First-principles data

Q: What does r2SCAN meta-GGA give for Ir2Ni (space group C2/m)?
A: The density is 18.50 g/cm³, the mean distance to the nearest neighbour is 2.631 Å, the lattice constant a is 8.369 Å, the lattice constant b is 3.762 Å, the lattice constant c is 5.317 Å and the β of the conventional cell is 108.1 °.

Q: What does rVV10+SOC give for rhodplumsite (Rh3Pb2S2) (biaxially strained by -1.6% in the (0001) plane)?
A: The density of states within about 0.2 eV of the Fermi level is 0.505 states/eV per atom.

Task: estimate the DFT (PBEsol) result for Ba2ScNbO6 (space group Amm2) (remark: without LO-TO splitting).
Answer: highest zone-center phonon frequency 735 cm-1

Task: estimate the DFT (PBEsol) result for CsScMnI6 (space group P312) (-3% biaxial strain in the (0001) plane).
Answer: strain normal to the (0001) plane 3.331 %

Q: What does HSE06 hybrid DFT give for Cs2HfO3 (space group Cmcm) (remark: doubtful: it includes the strain energy of another functional's geometry)?
A: The formation energy is -2.58 eV/atom.

Task: estimate the r2SCAN+rVV10 result for VMo2PtSe8 (space group P2/m).
Answer: net magnetic moment 0.11 μB/atom

Task: estimate the rVV10 result for Cs2K2ZnBi2 (space group R-3m).
Answer: volume 48.2 Å³/atom

Q: What does DFT (PBEsol) give for Mn2Co3In (space group Cmmm)?
A: The volume is 12.2 Å³/atom.

Q: What does HSE06 hybrid DFT give for CdHg4Se3STe (space group C2221) (+2% biaxial strain in the (010) plane)?
A: The volume is 30.1 Å³/atom.

Task: estimate the DFT (PBEsol) result for D022 VAl3 (space group I4/mmm) (under +3.6% shear between [100] and [001]).
Answer: reflectance at 589 nm 54.36 %, refractive index at 589 nm 5.061, extinction coefficient at 589 nm 2.760, refractive index at 193 nm 0.816 and extinction coefficient at 193 nm 3.072

Task: estimate the DD-RSH-CAM result for NaLiPb2Cl6 (space group R3) (on the lattice of NaLiSn2Cl6).
Answer: calculated smallest direct gap 6.063 eV

Task: estimate the DFT (PBEsol) result for Cs2KVBr6 (space group Fm-3m) ((001)-layered antiferromagnetic order).
Answer: volume 34.8 Å³/atom

Task: estimate the DFT (PBEsol) result for WPtNi2Al4 (space group R3m) (under uniaxial strain of +2.25% in the [11-20] direction).
Answer: density of states within about 0.2 eV of the Fermi level 0.563 states/eV per atom, energy relative to the unstrained cell 3.334 meV/atom and uniaxial stress, positive in tension 3.629 GPa

Task: estimate the r2SCAN meta-GGA result for ordered HgSe0.5Te0.5 (space group R3m).
Answer: volume 32.6 Å³/atom

Q: What does DFT-LDA give for AuGaBrI3 (space group P1)?
A: The mean electron effective mass is 0.31 m_e.

Task: estimate the DFT (PBEsol) result for Ti (space group Fm-3m).
Answer: volume 16.7 Å³/atom
Experiment gives Ti (P63/mmc) a volume of 17.64 Å³/atom (diffraction).

Task: estimate the HLE17 result for YTaN2O (space group P3_221) (remark: doubtful).
Answer: hole mass (harmonic mean over directions) 1.429 m_e

Q: What does HSE06 hybrid DFT give for CdCoAl4O8 (space group F-43m)?
A: The largest spin moment on one atom is 2.627 μB.

Q: What does PET-MAD-S 1.6 (machine-learned potential) give for Ti2TaNb5 (space group P42/mmc)?
A: The formation energy is 0.03 eV/atom.

Q: What does DFT (PBEsol) give for Sr2Ag2TiSe5 (space group C2/m)?
A: The calculated band gap is 0.00 eV.

Task: estimate the MACE-MPA-0 (machine-learned potential) result for Sc3GaO (space group Pm-3m).
Answer: shear modulus (Hill average) 64.16 GPa, Young's modulus (Hill average) 160.0 GPa, elastic constant C11 183.9 GPa, elastic constant C12 66.05 GPa, elastic constant C44 67.90 GPa and Poisson's ratio (Hill average) 0.247

Q: What does DFT-LDA give for CdSnP2 chalcopyrite?
A: The hole mass (harmonic mean over directions) is 0.075 m_e.

Q: What does HISS give for TaRuCoAl (space group Pmmm) (lattice parameters set to TaRuCoCu values)?
A: The calculated band gap is 0.00 eV.

Task: estimate the PET-OMat-S (machine-learned potential) result for SrCoF6 (space group R-3m).
Answer: volume 12.8 Å³/atom